Simulation summary

When rhombohedral AgI3 (R-3m) (pressurized to 6 GPa) is calculated with DFT-HSE06, the calculated direct band gap is 0.401 eV.
Experiment gives SiO2 (P42/mnm) an optical gap of 8.75 eV (single crystal, 290 K, optical absorption threshold). We ran DFT-HSE06 on monoclinic silica (P21/c) and found that its calculated direct band gap is 7.441 eV and its hole effective mass (harmonic mean over directions) is 3.184 m0.